Computed values

lanarkite (Pb2SO5), -3% [010] uniaxial strain | MACE-MPA-0 (machine-learned potential) | cell volume per atom: 16.5 A^3/atom; vs observed: unstrained Pb2SO5 (C2/m): volume = 15.39 Å³/atom (diffraction)
InGaN2 [P-4m2] | GFN1-xTB (tight binding) | cell volume per atom: 14.8 A^3/atom